* Mg6SiGe2 (Immm): PBE unit cell dimension a 4.529 angstrom, unit-cell edge length b 6.389 angstrom, lattice parameter c 13.56 angstrom, density 2.702 g/cm^3, mean nearest-neighbour distance 2.761 angstrom, average distance between Ge and its 8 nearest neighbours 2.774 angstrom
* ordered Sn0.125Si0.875C (Pm): r2SCAN unit cell dimension a 5.441 angstrom, unit-cell edge length b 3.136 angstrom, lattice parameter c 10.29 angstrom
* LaHg (P4/mmm), Al substituting for Hg, under +3% of biaxial strain in the (001) plane, 1 in 16: PBEsol unit cell dimension a 3.957 angstrom, lattice parameter c 3.657 angstrom, average bond length at the dopant site (14 nearest neighbors) 3.535 angstrom, relative change in volume per atom -0.277 %
* Ge2Si3 (C2/m), P substituting for Ge (next to 4 Ge), 1 in 12: PBE unit cell dimension a 6.842 angstrom, unit-cell edge length b 3.939 angstrom, lattice parameter c 16.20 angstrom, average bond length at the dopant site (4 nearest neighbors) 2.417 angstrom, relative change in volume per atom -0.634 %
* Hf2ZrCN2 (P-3m1): r2SCAN unit cell dimension a 3.238 angstrom, lattice parameter c 7.933 angstrom
* ordered Cd0.5Hg0.5Te (P-4m2), Li atom occupying a Cd lattice site, 1 in 8: r2SCAN unit cell dimension a 4.629 angstrom, lattice parameter c 6.527 angstrom, average bond length at the dopant site (4 nearest neighbors) 2.731 angstrom, relative change in volume per atom -1.307 %
* SnGe2 (P-3m1): PBE unit cell dimension a 4.265 angstrom, lattice parameter c 10.68 angstrom, density 5.208 g/cm^3, mean nearest-neighbour distance 2.592 angstrom, closest contact distance among atoms other than hydrogen 2.512 angstrom
* K2WO4 (C2/m): r2SCAN unit cell dimension a 12.38 angstrom, unit-cell edge length b 6.089 angstrom, lattice parameter c 7.534 angstrom; vs experimental value: a = 12.39, b = 6.105, c = 7.56 Å (crystal structure determination, on the paper's own axes)
* In2Ga4P5As (P1): PBEsol unit cell dimension a 3.952 angstrom, unit-cell edge length b 6.534 angstrom, lattice parameter c 10.49 angstrom
* ordered Nb0.5Ta0.5O2 (Cm): PBE+D3(BJ) unit cell dimension a 9.906 angstrom, unit-cell edge length b 2.938 angstrom, lattice parameter c 5.174 angstrom, density 7.567 g/cm^3, mean nearest-neighbour distance 2.028 angstrom, cell angle beta (conventional cell) 100.1 deg
* ordered GaTe0.5Se0.5 (P-6m2): PBE+D3(BJ) unit cell dimension a 3.942 angstrom, lattice parameter c 16.19 angstrom
* NiAl2 (P-3m1): PBEsol unit cell dimension a 2.778 angstrom, lattice parameter c 6.049 angstrom, density 4.626 g/cm^3, mean nearest-neighbour distance 2.455 angstrom, shortest interatomic distance 2.455 angstrom